DFT results

monoclinic Nb1 Ni1 O4 (#13); r2SCAN meta-GGA; volume: 10.3 Å³/atom
hexagonal indium monotelluride (#194); PBE+D3(BJ); volume: 35.4 Å³/atom; vs experimental value: InTe (Fm-3m): volume 29.22 Å³/atom (diffraction)
trigonal ordered TiSTe0.25Se0.75 (#156); PBE+D3(BJ); volume: 20.0 Å³/atom
MgZnF4 (I41md); GGA-PBEsol; volume: 11.3 Å³/atom